ZnIrZr (Cmcm), compare: mixture
functional: RPBE
V_RPBE: 17.68 Å³ per atom
RPBE enthalpy of formation ΔHf at 0 K: -0.724 eV atom⁻¹

Hf5BN4 (I4/m), compare: mixture
functional: RPBE
V_RPBE: 12.42 Å³ per atom
RPBE enthalpy of formation ΔHf at 0 K: -1.359 eV atom⁻¹

Ir₄Cu₃CaO₁₂ (Im3̄), compare: mixture
functional: RPBE
V_RPBE: 10.92 Å³ per atom
RPBE enthalpy of formation ΔHf at 0 K: -0.711 eV atom⁻¹
maximum local magnetic moment (RPBE): 0.00 Bohr magnetons

Zr₃GeO₈ (I4̄2m), compare: mixture
functional: RPBE
V_RPBE: 11.50 Å³ per atom
RPBE enthalpy of formation ΔHf at 0 K: -2.767 eV atom⁻¹
expt.: volume = 10.91 Å³/atom (diffraction)

hexagonal Pd2Ge (P-62m), compare: elements
functional: RPBE
V_RPBE: 15.81 Å³ per atom
RPBE enthalpy of formation ΔHf at 0 K: -0.512 eV atom⁻¹

ordered Mg₀.₆Hg₀.₄Se (I4̄m2), compare: mixture
functional: RPBE
V_RPBE: 29.44 Å³ per atom
RPBE enthalpy of formation ΔHf at 0 K: -0.748 eV atom⁻¹

trirutile-type Ta₂MgO₆, compare: structure
functional: RPBE
V_RPBE: 11.98 Å³ per atom
RPBE enthalpy of formation ΔHf at 0 K: -2.697 eV atom⁻¹
expt.: volume = 11.38 Å³/atom (diffraction)

PoO₂ (Fm3̄m), compare: elements
functional: RPBE
V_RPBE: 14.23 Å³ per atom
RPBE enthalpy of formation ΔHf at 0 K: -0.773 eV atom⁻¹
expt.: volume = 15.33 Å³/atom (diffraction), formation enthalpy = -60 kcal/mol (298 K)

Ag₅Ca₃ (P6̄2m), compare: mixture
functional: RPBE
V_RPBE: 25.92 Å³ per atom
RPBE enthalpy of formation ΔHf at 0 K: -0.295 eV atom⁻¹

Ruddlesden-Popper IrSr₂O₄, compare: mixture
functional: RPBE
V_RPBE: 14.61 Å³ per atom
RPBE enthalpy of formation ΔHf at 0 K: -1.780 eV atom⁻¹
maximum local magnetic moment (RPBE): 0.00 Bohr magnetons
expt.: volume = 13.89 Å³/atom (diffraction)

Ta₄N₅ (I4/m), compare: mixture
functional: RPBE
V_RPBE: 11.48 Å³ per atom
RPBE enthalpy of formation ΔHf at 0 K: -0.906 eV atom⁻¹

ZnPdPr (P6̄2m), compare: structure
functional: RPBE
remark: 4f levels left out
V_RPBE: 22.42 Å³ per atom
RPBE enthalpy of formation ΔHf at 0 K: -0.666 eV atom⁻¹

CuFe₂Ge₂ (Pmma), compare: mixture
functional: RPBE
V_RPBE: 13.84 Å³ per atom
RPBE enthalpy of formation ΔHf at 0 K: -0.063 eV atom⁻¹
maximum local magnetic moment (RPBE): 1.76 Bohr magnetons
expt.: volume = 13.39 Å³/atom (diffraction)

RuLaGe (P4/nmm), compare: mixture
functional: RPBE
V_RPBE: 22.97 Å³ per atom
RPBE enthalpy of formation ΔHf at 0 K: -0.667 eV atom⁻¹

Ta3Cr3N (Fd-3m), compare: mixture
functional: RPBE
V_RPBE: 13.63 Å³ per atom
RPBE enthalpy of formation ΔHf at 0 K: -0.398 eV atom⁻¹
maximum local magnetic moment (RPBE): 0.33 Bohr magnetons

TlCd₂Pd₅ (I4/mmm), compare: mixture
functional: RPBE
V_RPBE: 17.83 Å³ per atom
RPBE enthalpy of formation ΔHf at 0 K: -0.287 eV atom⁻¹